Within GGA-PBEsol, cubic OS3Sr4 (space group Pm-3m) is found to have an elastic Debye temperature of 353.5 K.
hexagonal B2Hf was studied in r²SCAN, where its resistivity times mean free path, ρλ (along c) equals 23.61 10⁻¹⁶ Ω m².
tetragonal ordered Mg0.5Zn0.5Te (space group P-4m2) was studied in HSE, where its computed smallest direct gap equals 2.501 eV.
TlLuS2 (space group R-3m) was studied in GGA-PBEsol (remark: without LO-TO splitting), where its highest zone-center phonon frequency equals 277 cm⁻¹.
trigonal Al2AsInP2 (space group P3m1) was studied in GGA-PBE, where its volume equals 23.5 Å³ per atom.
Within GGA-PBE, trigonal intermetallic SrAl2Ga2 (space group P-3m1) is found to have a density of states within about 0.2 eV of the Fermi level of 0.451 states/eV per atom.
Within r²SCAN, hcp Y (space group P6_3/mmc) (+1.5% (11-20) biaxial strain, out-of-plane dimension fixed) is found to have a resistivity at 300 K of 63.7 μΩ cm. In the lab, unstrained Y (P63/mmc) shows a resistivity of 59.6 μΩ cm (polycrystal, 295 K, handbook value).
Within GGA-PBEsol, tetragonal BaTe3 (barium telluride) (space group P-42_1m) is found to have a volume of 33.0 Å³ per atom.
tetragonal VTaNbC3 (vanadium tantalum niobium carbide) (space group I4mm) was studied in MACE-MPA-0 (machine-learned potential) (remark: without LO-TO splitting), where its highest zone-center phonon frequency equals 706 cm⁻¹.
Within GGA-PBE, rocksalt BaSe (space group Fm-3m) (under biaxial strain of -0.75% in the (001) plane) is found to have a volume of 36.7 Å³ per atom. Experiment gives unstrained BaSe (Fm-3m) a volume of 35.94 Å³/atom (diffraction).
trigonal intermetallic LiMg2Ag3 (space group P-3m1) was studied in LDA, where its volume equals 16.2 Å³ per atom.
Within GGA-PBEsol, cubic intermetallic AgSn2 (space group Fm-3m) is found to have a density of 7.702 g/cm³, a mean distance to the nearest neighbour of 2.892 Å, a lattice constant a of 6.678 Å and a mean distance from the Ag site to its 8 nearest neighbours of 2.892 Å.